Simulation summary

* CrCdGaF6 [P312]: PBEsol (remark: doubtful: two programs disagree under PBEsol) directional harmonic mean hole mass ⟨1/mh*⟩⁻¹ 2.182 m0
* monoclinic ordered Cd0.2Hg0.8S0.2Se0.2Te0.6 [#8]: SevenNet-0 (machine-learned potential) K0 34 GPa
* hexagonal tungsten dinitride [#187], under biaxial strain of -2.4% in the (10-10) plane: r2SCAN unit-cell parameter c 3.800 Å, density 12.72 g/cc, mean nearest-neighbour distance 1.610 Å, shortest bond length from W to its first coordination sphere 2.053 Å, longest center-to-vertex distance in the W coordination polyhedron 2.084 Å, out-of-plane strain ε⊥ for the (10-10) orientation 1.671 %; vs experimental value: unstrained WN2 (phase not stated): density = 7.7 g/cm³ (298 K)
* CuAlSnSe4 [I-4]: LAK mean atomic volume 26.3 Å3/atom
* tetragonal Rh3Al [#139]: RPA@r2SCAN formation enthalpy -0.48 eV atom⁻¹
* rhombohedral LiAlC2O6 [#148]: r2SCAN-L mean atomic volume 8.6 Å3/atom
* W4Se5Te3 [P3m1], +1% uniaxial strain along [1-100]: r2SCAN+rVV10 mean atomic volume 22.6 Å3/atom
* WC-type zirconium monotelluride: r2SCAN lattice parameter a 3.806 Å, unit-cell parameter c 3.868 Å, density 7.488 g/cc, mean nearest-neighbour distance 2.927 Å, shortest bond length from Zr to its first coordination sphere 2.927 Å, longest center-to-vertex distance in the Zr coordination polyhedron 2.927 Å; vs experimental value: a = 3.76, c = 3.86 Å (diffraction)
* orthorhombic TaWV2P4 [#42]: PBEsol+DMFT largest screened d-shell local moment in the paramagnetic phase 0.168 μB, maximum equal-time d-shell moment 1.832 μB, quasi-particle mass in units of the bare band mass 1.168
* cubic ordered Ge0.125Si0.875 [#215], +2.4% [111] uniaxial strain, lateral dimensions fixed: PBEsol computed direct gap Eg,dir 0.228 eV
* Mn2CoGa [F-43m]: HSE06 (remark: doubtful: the run may have ended in a false, metastable or unconverged electronic or spin state) lowest Γ-point phonon frequency excluding acoustic modes (imaginary reported as negative) 142.6 cm⁻¹
* θ-Al2O3 [C2/m]: DD-PBE0 computed direct gap Eg,dir 8.300 eV; vs experimental value: Al2O3 (α (sapphire), R-3c): band gap = 8.8 eV